{"compound": "1T-SnSe2", "system": "(10-10) in-plane biaxial strain of +0.75%", "method": "rev-vdW-DF2", "strain energy E_s [meV per atom]": 0.582, "average in-plane normal stress (+ tensile, − compressive) [GPa]": 0.501}
{"compound": "Li2AgF3", "space_group": "P-3m1, #164", "method": "r²SCAN", "ΔE_f [eV atom⁻¹]": -2.5}
{"compound": "Ni4In3Sn2Sb", "space_group": "P3m1, #156", "system": "(0001) in-plane biaxial strain of -3.6%", "method": "r²SCAN", "lattice constant a [Å]": 3.961, "cell length c [Å]": 13.29, "D_calc [g/cm³]": 8.629, "mean NN distance [Å]": 2.546, "minimum first-shell coordination distance d_min of Sb [Å]": 2.589, "longest Sb–X distance (X = first-shell neighbor) [Å]": 2.615}
{"compound": "CdCoC4N4Se4", "space_group": "I-4, #82", "method": "evGW@r²SCAN", "calculated bandgap [eV]": 4.7}
{"compound": "TeSe3O", "space_group": "P1, #1", "method": "GGA-PBEsol", "hole conductivity effective mass (directional harmonic mean) [mₑ]": 0.741}
{"compound": "Zn2SSe", "space_group": "Pmn21, #31", "method": "r²SCAN", "D_calc [g/cm³]": 4.760, "mean NN distance [Å]": 2.363, "lattice constant a [Å]": 3.902, "cell length b [Å]": 6.763, "cell length c [Å]": 12.79}
{"compound": "PbSnO3", "space_group": "C2/m, #12", "system": "(001) in-plane biaxial strain of -0.75%", "method": "rev-vdW-DF2", "cell volume per atom [Å3/atom]": 16, "measured": "unstrained PbSnO3 (Fd-3m): volume = 15.39 Å³/atom (diffraction)"}
{"compound": "Mn3Cu2Cd3", "space_group": "Immm, #71", "method": "r²SCAN", "remark": "doubtful", "cell length c [Å]": 14.97}